{"formula": "tetragonal HoRh2Ge2", "sg": "#139", "xc": "r2SCAN", "V/N [Å^3/atom]": 17.3}
{"formula": "Ni5S8", "sg": "F-43m", "xc": "PBE", "V/N [Å^3/atom]": 16.3}
{"formula": "orthorhombic ReRh2Ir", "sg": "#63", "xc": "r2SCAN", "V/N [Å^3/atom]": 14.0}
{"formula": "KLaSnO4", "sg": "P-421m", "xc": "r2SCAN", "V/N [Å^3/atom]": 15.5}
{"formula": "NiAs-type nickel antimonide", "xc": "r2SCAN", "V/N [Å^3/atom]": 17.1, "measured": "volume = 17.22 Å³/atom (diffraction)"}
{"formula": "trigonal Cs2ThI6", "sg": "#164", "xc": "r2SCAN+rVV10", "V/N [Å^3/atom]": 46.7}
{"formula": "triclinic Na3TaBr2F6", "sg": "#2", "xc": "r2SCAN+rVV10", "V/N [Å^3/atom]": 19.6}
{"formula": "tetragonal PrYMg4", "sg": "#129", "xc": "r2SCAN", "V/N [Å^3/atom]": 26.4}
{"formula": "RbBF4", "sg": "P-43m", "xc": "r2SCAN", "V/N [Å^3/atom]": 16.0, "measured": "RbBF4 (Pnma): volume = 15.61 Å³/atom (diffraction)"}
{"formula": "NdGaO3", "sg": "Pnma", "xc": "r2SCAN", "V/N [Å^3/atom]": 11.6, "measured": "volume = 11.44 Å³/atom (diffraction)"}
{"formula": "CsCl-type potassium bromide", "xc": "r2SCAN", "V/N [Å^3/atom]": 31.4, "measured": "KBr (Fm-3m): volume = 35.94 Å³/atom (diffraction)"}
{"formula": "tetragonal PdPt5Sn2", "sg": "#107", "xc": "r2SCAN", "V/N [Å^3/atom]": 16.2}